* tetragonal Y2Ni3P4 [P-4m2]: LAK (remark: doubtful: it includes the strain energy of another functional's geometry) formation energy -1.00 eV per atom
* tetragonal ordered In0.4Al0.6P [I-4m2], at 3 GPa: HSE lowest optical phonon at the zone centre (negative if imaginary) 59.66 cm⁻¹
* KBr3 [P-1]: evGW0@r2SCAN calculated smallest direct gap 4.233 eV
* orthorhombic CsPO3 [Immm]: HSE formation energy -2.26 eV per atom; vs expt.: CsPO3 (P21/c): formation enthalpy = -1241 kJ/mol (298.15 K, National Bureau of Standards evaluation)
* tetragonal Li2Ca4PNSe2 [I4/mmm]: GGA-PBEsol (remark: doubtful) mean electronic relative permittivity 7.111, long-wavelength refractive index (mean over directions) 2.667
* SnGe5C2 [Cmm2]: r²SCAN calculated band gap 0.00 eV
* NiW3B4 [Cm]: PET-OMat-S (machine-learned potential) bulk modulus 314 GPa
* Ga5P3As2 [Cm], at 2 GPa: MACE-MPA-0 (machine-learned potential) volume 21.4 Å³ per atom
* MoN2 [P63/mmc], +2.4% uniaxial strain along [11-20], other dimensions held: HSE calculated band gap 1.43 eV
* KAgZnSeS [P-1]: optB88-vdW electron effective mass 0.28 electron masses
* rhombohedral Ti2GeN [R-3m]: SevenNet-0 (machine-learned potential) elastic constant C44 46.04 GPa, Poisson's ratio (Hill average) 0.359, longitudinal speed of sound in a polycrystal 6.241 km/s, transverse speed of sound in a polycrystal 2.925 km/s, elastic Debye temperature 415.5 K
* monoclinic ordered AlP0.6As0.4 [C2]: r²SCAN formation energy -0.70 eV per atom